Calculated properties

We ran r2SCAN on β-NaFeO2-type magnesium silicon nitride (temperature: 300) and found that its c-axis lattice thermal conductivity at 300 K from the Boltzmann transport equation with r2SCAN is 58.83 W/mK. As measured, it has a thermal conductivity of 23 W/(m K) (ceramic, 300 K). We ran time-dependent r2SCAN on Al₂CS in I-42d and found that its energy loss at the strongest EEL peak by time-dependent density functional theory is 19.2 eV. When Al₂Te₂Se in Cc is calculated with r2SCAN+rVV10, the E_form is -0.67 eV atom⁻¹. When Co2GeAs in P21/c is calculated with r2SCAN, with independent particles, the imaginary part of the film's refractive index at 365 nm is 2.11 and the Re(ñ) of the film at 365 nm is 3.37. We ran r2SCAN on Ag₂MnSiSe₄ in Pmn2₁ and found that its maximum local moment m_max is 4.29 μB, its magnetization is 0.00 T and its energy advantage of parallel spin alignment over the best alternative arrangement is -5 meV per magnetic atom. We ran r2SCAN on Heusler Co2FeSn in Fm-3m and found that its calculated density is 9.17 g cm⁻³, its energy above the convex hull of competing phases is 59 meV/atom, its cohesive energy Ec is 4.40 eV atom⁻¹ and its electronic density of states at the Fermi level N(EF) is 0.14 per eV per atom. We ran r2SCAN+rVV10 on Li₄SnSe₄ in Pnma and found that its atomic volume is 22.6 Å³/atom. Experimentally, it has a volume of 22.50 Å³/atom (173 K, diffraction). When YCu₂Sn₂ in P4/nmm is calculated with r2SCAN, with independent particles, the imaginary part of the film's refractive index at 193 nm is 2.20 and the Re(ñ) of the film at 193 nm is 1.11. When BaSm₂O₄ in Pnma is calculated with DD-r2SCANH (remark: 4f levels left out), the smallest vertical gap relative to the band gap Eg, both from DD-r2SCANH is 0.00 eV. When Ba₃Ga₂Ge₂ in Immm is calculated with r2SCAN, the calculated density is 5.29 g cm⁻³, the energy above the convex hull of competing phases is -18 meV/atom, the cohesive energy Ec is 3.47 eV atom⁻¹ and the electronic density of states at the Fermi level N(EF) is 0.33 per eV per atom. When Mg4Te3Se in P-4m2 (temperature: 300, mass of: Mg, mass: 112.4) is calculated with Boltzmann equation in r2SCAN+rVV10, with Mg's mass set to 112.4, the wave-like tunneling fraction of the lattice thermal conductivity at 300 K from the Boltzmann transport equation in r2SCAN with the mass of one element altered is 1.00 %, the 4-phonon to total scattering rate ratio τ_4ph⁻¹/τ_tot⁻¹ for heat-carrying modes with one element's mass rescaled (phonon BTE, r2SCAN, 300 K) is 16.0 %, the phonon MFP at 50% κL accumulation at 300 K from the r2SCAN BTE with the atomic mass of one element modified is 95.6 nm, the BTE-calculated LTC along the a axis at 300 K using r2SCAN with one element assigned a different mass is 6.69 W/mK, the κL along b at 300 K (r2SCAN, phonon BTE, modified mass for one element) is 6.69 W/mK and the c-axis lattice thermal conductivity at 300 K from the Boltzmann transport equation in r2SCAN with the atomic mass of one element altered is 5.74 W/mK. We ran phonons at Γ and the response to a field (r2SCAN) on lanthanum diphosphide in Cc and found that its DC dielectric constant specified in the AMSET settings is 22.4 and its polar phonon effective energy ħω_eff is 28 meV. When Nb₃S₂ in I4/mmm is calculated with optB86b-vdW, the net magnetization is 0.00 μ_B/atom. We ran r2SCAN+U on LiVF₅ in C2/c and found that its calculated density is 2.96 g cm⁻³ and its energy above the convex hull of competing phases is 14 meV/atom. When antimony trisulfide in Pnma is calculated with an independent-particle absorption spectrum (r2SCAN, shifted to HSE06's gap), the calculated blueshift of the optical absorption onset from the electronic band gap is 0.20 eV, the birefringence at 589 nm is 0.965 and the index of refraction n for 589 nm light is 4.47. Measurements on it find a size of the birefringence of 0.61 (stibnite, single crystal, at 610 nm, difference of two measured principal indices) and a refractive index of 4.49 (stibnite, at 589.3 nm, lower of two directional values). When NaCdSbS₃ in C2/c is calculated with HSE06 with spin-orbit coupling, the ΔEg (smallest vertical gap minus band gap, HSE06 with SOC) is 0.08 eV and the decrease in the HSE06 bandgap on including SOC is 0.00 eV. We ran Ziman's formula (on r2SCAN's electron-phonon coupling, with PBEsol's spin-orbit correction) on Hf₂NbC₃ in P-3m1 and found that its r2SCAN phonon-limited temperature coefficient of resistivity α at 300 K with any correction for spin-orbit coupling is 0.447 % per K. When Ca3Be2Ge4 in C2/m is calculated with r2SCAN, the net magnetization is 0.00 μ_B/atom. We ran r2SCAN+rVV10, harmonic on Tl₂MnSnTe₄ in I-42m and found that its lowest optical phonon frequency ω_opt(Γ) in r2SCAN (< 0 if imaginary) is 25 cm^-1, its highest optical phonon frequency at the Gamma point calculated with r2SCAN without LO/TO splitting is 203 cm^-1, its DFT (r2SCAN) frequency of the lowest-lying period-doubling lattice mode (imaginary taken as negative) is 18 cm^-1, its frequency of the leading phonon instability in r²SCAN (negative, 0 if no mode is unstable) is 0 cm^-1, its highest r2SCAN phonon frequency is 204 cm^-1 and its r²SCAN mean phonon frequency is 87 cm^-1. When the (001) surface of BaIn2P2 in P21/m is calculated with r2SCAN, the surface energy σ is 0.43 J/m². When SmCuAl in P-62m is calculated with r2SCAN, the E_form is -0.45 eV atom⁻¹. When HgTiS₂ in R-3m is calculated with r2SCAN+rVV10, with independent particles, the imaginary part of the film's refractive index at 365 nm is 1.05 and the Re(ñ) of the film at 365 nm is 2.20. We ran r2SCAN on GdPt₂In₇ in I4/mmm and found that its net magnetization is 0.00 μ_B/atom. When Mg₇Au₂In in I4/mmm is calculated with r2SCAN+rVV10, the atomic volume is 21.5 Å³/atom.